crystal	space group	method	result	lab value
Pd₆CuZn₅	Cmmm	r2SCAN meta-GGA	unscreened plasma energy of the conduction electrons 6.61 eV; minimum Drude plasma frequency over polarization directions 5.65 eV; Q_LSP (−ε′/ε″) at 633 nm 0.44; solar absorptivity of the opaque material 33 %; visible light transmittance of a 10 nm film 32 %; bandwidth of hyperbolic dispersion 0.00 eV	-
Mg₂CuAu₉	P4/mmm	r2SCAN meta-GGA	unscreened plasma energy of the conduction electrons 7.54 eV; Q_LSP (−ε′/ε″) at 633 nm 2.8; solar absorptivity of the opaque material 21 %; visible light transmittance of a 10 nm film 50 %; bandwidth of hyperbolic dispersion 0.00 eV; interband ε_2 averaged over 800–2500 nm 23	-
Ti₃GaC	C2/m	r2SCAN meta-GGA	unscreened plasma energy of the conduction electrons 3.19 eV; minimum Drude plasma frequency over polarization directions 1.80 eV; lowest plasmon energy ħω_pl 16.93 eV; solar absorptivity of the opaque material 49 %; visible light transmittance of a 10 nm film 27 %; bandwidth of hyperbolic dispersion 0.00 eV	-
Sc₃Pd₂Ag	P4/mmm	r2SCAN meta-GGA	unscreened plasma energy of the conduction electrons 5.80 eV; minimum Drude plasma frequency over polarization directions 4.93 eV; lowest plasmon energy ħω_pl 11.60 eV; Q_LSP (−ε′/ε″) at 633 nm 0.79; solar absorptivity of the opaque material 38 %; visible light transmittance of a 10 nm film 58 %	-
Sr₄AgZn	P4/mmm	r2SCAN meta-GGA	unscreened plasma energy of the conduction electrons 3.62 eV; minimum Drude plasma frequency over polarization directions 3.46 eV; lowest plasmon energy ħω_pl 8.56 eV; Q_LSP (−ε′/ε″) at 633 nm 1.3; solar absorptivity of the opaque material 34 %; visible light transmittance of a 10 nm film 58 %	-
V₆Mo₅Pt	Immm	r2SCAN meta-GGA	unscreened plasma energy of the conduction electrons 4.60 eV; minimum Drude plasma frequency over polarization directions 4.42 eV; lowest plasmon energy ħω_pl 11.26 eV; Q_LSP (−ε′/ε″) at 633 nm 0.19; solar absorptivity of the opaque material 33 %; visible light transmittance of a 10 nm film 15 %	-
Ti₂GeN	R3̄m	r2SCAN meta-GGA	unscreened plasma energy of the conduction electrons 5.32 eV; minimum Drude plasma frequency over polarization directions 4.10 eV; lowest plasmon energy ħω_pl 16.25 eV; solar absorptivity of the opaque material 39 %; visible light transmittance of a 10 nm film 24 %; bandwidth of hyperbolic dispersion 0.00 eV	-
Ti₃Fe₂Co	P4/mmm	r2SCAN meta-GGA	unscreened plasma energy of the conduction electrons 4.44 eV; lowest plasmon energy ħω_pl 15.85 eV; solar absorptivity of the opaque material 45 %; visible light transmittance of a 10 nm film 18 %; bandwidth of hyperbolic dispersion 0.00 eV; interband ε_2 averaged over 800–2500 nm 21	-
LaNiAgP₂	P4/nmm	r2SCAN meta-GGA	unscreened plasma energy of the conduction electrons 2.92 eV; minimum Drude plasma frequency over polarization directions 2.73 eV; lowest plasmon energy ħω_pl 15.64 eV; solar absorptivity of the opaque material 53 %; visible light transmittance of a 10 nm film 29 %; bandwidth of hyperbolic dispersion 0.00 eV	-
Y₂Ru₃Si	P6₃/mmc	r2SCAN meta-GGA	unscreened plasma energy of the conduction electrons 3.14 eV; lowest plasmon energy ħω_pl 15.58 eV; Q_LSP (−ε′/ε″) at 633 nm 0.03; solar absorptivity of the opaque material 37 %; visible light transmittance of a 10 nm film 18 %; bandwidth of hyperbolic dispersion 0.00 eV	-
BaSrRh₂In₄	Amm2	r2SCAN meta-GGA	unscreened plasma energy of the conduction electrons 3.93 eV; minimum Drude plasma frequency over polarization directions 2.97 eV; lowest plasmon energy ħω_pl 11.05 eV; Q_LSP (−ε′/ε″) at 633 nm 0.13; solar absorptivity of the opaque material 42 %; visible light transmittance of a 10 nm film 34 %	-
Mg₆Zn₇	R3̄m	r2SCAN meta-GGA	unscreened plasma energy of the conduction electrons 6.16 eV; minimum Drude plasma frequency over polarization directions 5.80 eV; lowest plasmon energy ħω_pl 11.87 eV; Q_LSP (−ε′/ε″) at 633 nm 1.4; solar absorptivity of the opaque material 17 %; visible light transmittance of a 10 nm film 13 %	-
FeSi-type MnSi	-	r2SCAN meta-GGA	unscreened plasma energy of the conduction electrons 2.86 eV; lowest plasmon energy ħω_pl 21.51 eV; solar absorptivity of the opaque material 50 %; visible light transmittance of a 10 nm film 24 %; interband ε_2 averaged over 800–2500 nm 31	plasma energy = 2.3 eV (infrared optical conductivity)
NiPt₂	Immm	r2SCAN meta-GGA	unscreened plasma energy of the conduction electrons 6.58 eV; minimum Drude plasma frequency over polarization directions 6.12 eV; Q_LSP (−ε′/ε″) at 633 nm 0.70; solar absorptivity of the opaque material 26 %; visible light transmittance of a 10 nm film 19 %; bandwidth of hyperbolic dispersion 0.00 eV	-
Rh₆Ga₅Si	Immm	r2SCAN meta-GGA	unscreened plasma energy of the conduction electrons 5.62 eV; minimum Drude plasma frequency over polarization directions 4.75 eV; lowest plasmon energy ħω_pl 19.83 eV; solar absorptivity of the opaque material 44 %; visible light transmittance of a 10 nm film 29 %; bandwidth of hyperbolic dispersion 0.00 eV	-
Co₂PdPtSi₂	P4mm	r2SCAN meta-GGA	unscreened plasma energy of the conduction electrons 3.94 eV; minimum Drude plasma frequency over polarization directions 3.71 eV; lowest plasmon energy ħω_pl 19.29 eV; solar absorptivity of the opaque material 51 %; visible light transmittance of a 10 nm film 23 %; bandwidth of hyperbolic dispersion 0.00 eV	-
HfRhIrIn	F-43m	r2SCAN meta-GGA	unscreened plasma energy of the conduction electrons 4.49 eV; lowest plasmon energy ħω_pl 14.27 eV; solar absorptivity of the opaque material 50 %; visible light transmittance of a 10 nm film 34 %; interband ε_2 averaged over 800–2500 nm 22	-
PdAu8Al2	C2/m	r2SCAN meta-GGA	unscreened plasma energy of the conduction electrons 6.71 eV; minimum Drude plasma frequency over polarization directions 6.08 eV; Q_LSP (−ε′/ε″) at 633 nm 1.0; solar absorptivity of the opaque material 26 %; visible light transmittance of a 10 nm film 35 %; bandwidth of hyperbolic dispersion 0.00 eV	-
LaSc₅Zn₄	P4/mmm	r2SCAN meta-GGA	unscreened plasma energy of the conduction electrons 3.57 eV; minimum Drude plasma frequency over polarization directions 2.07 eV; lowest plasmon energy ħω_pl 12.70 eV; Q_LSP (−ε′/ε″) at 633 nm 0.15; solar absorptivity of the opaque material 43 %; visible light transmittance of a 10 nm film 27 %	-
Sr₃Ga₃Ge₂	Cmcm	r2SCAN meta-GGA	unscreened plasma energy of the conduction electrons 2.62 eV; minimum Drude plasma frequency over polarization directions 1.36 eV; lowest plasmon energy ħω_pl 12.31 eV; solar absorptivity of the opaque material 52 %; visible light transmittance of a 10 nm film 27 %; bandwidth of hyperbolic dispersion 0.38 eV	-
Zr2NiCu3Al2	P3m1	r2SCAN meta-GGA	unscreened plasma energy of the conduction electrons 3.00 eV; minimum Drude plasma frequency over polarization directions 1.85 eV; lowest plasmon energy ħω_pl 14.92 eV; solar absorptivity of the opaque material 49 %; visible light transmittance of a 10 nm film 22 %; bandwidth of hyperbolic dispersion 0.00 eV	-
Sc2Ni3RhSi4	P-4m2	r2SCAN meta-GGA	unscreened plasma energy of the conduction electrons 4.55 eV; minimum Drude plasma frequency over polarization directions 4.14 eV; lowest plasmon energy ħω_pl 18.71 eV; solar absorptivity of the opaque material 45 %; visible light transmittance of a 10 nm film 29 %; bandwidth of hyperbolic dispersion 0.00 eV	-
La₂Ir₄ZnGe₃	P4̄m2	r2SCAN meta-GGA	unscreened plasma energy of the conduction electrons 3.62 eV; minimum Drude plasma frequency over polarization directions 2.86 eV; lowest plasmon energy ħω_pl 15.00 eV; solar absorptivity of the opaque material 46 %; visible light transmittance of a 10 nm film 23 %; bandwidth of hyperbolic dispersion 0.00 eV	-
V₄Fe	C2/m	r2SCAN meta-GGA	unscreened plasma energy of the conduction electrons 4.92 eV; minimum Drude plasma frequency over polarization directions 4.72 eV; lowest plasmon energy ħω_pl 10.46 eV; Q_LSP (−ε′/ε″) at 633 nm 0.11; solar absorptivity of the opaque material 35 %; visible light transmittance of a 10 nm film 17 %	-